Computed values

crystal	space group	system	theory	remark	result	experimental value
SnGeO3	R-3	+1% uniaxial strain along [11-20]	rev-vdW-DF2	-	V/N 15.2 A^3/atom	-
EuNiGa6	P4/mmm	-	PBEsol	-	V/N 17.4 A^3/atom	-
tetragonal V6WPd	I4/mmm	-	mBEEF	-	V/N 13.5 A^3/atom	-
orthorhombic Sc4Se	Cmce	-	TM	-	V/N 24.1 A^3/atom	-
hexagonal Hf4ScGaN2	P-6m2	-1% uniaxial deformation along [1-100]	r2SCAN	-	lattice constant a 3.200 angstrom; unit cell dimension c 14.67 angstrom; crystal density 10.87 g/cc; mean nearest-neighbour distance 2.426 angstrom; minimum first-shell coordination distance d_min of Hf 2.209 angstrom; maximum first-shell bond length around hafnium 2.271 angstrom	-
Mg2Hg2SSe3	P3m1	on the lattice of Mg2Cd2SSe3	HSE06	-	second-order elastic constant C33 85.54 GPa; second-order elastic constant C44 14.57 GPa; ν (Hill average) 0.361; speed of sound (longitudinal, polycrystalline) 3.700 km s⁻¹; transverse elastic wave velocity in the polycrystal 1.728 km s⁻¹; Debye temperature derived from elastic moduli 193.7 K	-
Na2LiFeH6	Fm-3m	-	v2-sregTM	-	electronic DOS in a window of about ±0.2 eV centered on the Fermi energy 0.697 states/eV per atom; spin polarization P close to the Fermi level -100 %; largest atomic spin magnetic moment 1.082 μ_B	-
tetragonal YSc2Pd3	P4/mmm	-	mTASK	-	electronic DOS in a window of about ±0.2 eV centered on the Fermi energy 0.540 states/eV per atom	-
monoclinic Ga7AlAs2Sb6	Pm	under biaxial strain of +1.6% in the (001) plane	r2SCAN	-	lattice constant a 8.672 angstrom; b 4.336 angstrom; unit cell dimension c 11.84 angstrom; crystal density 5.205 g/cc; mean nearest-neighbour distance 2.581 angstrom; minimum first-shell coordination distance d_min of Sb 2.624 angstrom	-
monoclinic Ag2CdSiS2Se2	C2	-1.6% uniaxial deformation along [010]	HSE06	-	calculated energy gap 1.75 eV	-
cubic ZrC12	Fm-3m	at the lattice parameters of ZrB12	HSE06	-	electronic DOS in a window of about ±0.4 eV centered on the Fermi energy 0.369 states/eV per atom	-
NaBa2O6At	Fm-3m	-3.6% uniaxial strain along [001], other dimensions held	HSE06	-	calculated energy gap 2.99 eV	-
orthorhombic HfPt	Pmma	-	TM	-	enthalpy of formation -0.94 eV per atom	HfPt (Cmcm): formation enthalpy = -226 kJ/mol, or -1.171 eV/atom (experimental value quoted from Gachon et al.)
rhombohedral MnHgTe2	R-3m	all spins aligned parallel	LDA	-	V/N 23.6 A^3/atom	-
Nb4Au	Fmmm	+2.4% uniaxial strain along [001]	PBEsol	-	electronic DOS in a window of about ±0.2 eV centered on the Fermi energy 0.845 states/eV per atom; E(ε) − E(0) 5.116 meV atom⁻¹; σ_uniaxial (tensile > 0) 4.376 GPa	-
orthorhombic CdHg3PbSe5	Imm2	-	rMS-RPBEl	doubtful: it includes the strain energy of another functional's geometry	enthalpy of formation -0.25 eV per atom	-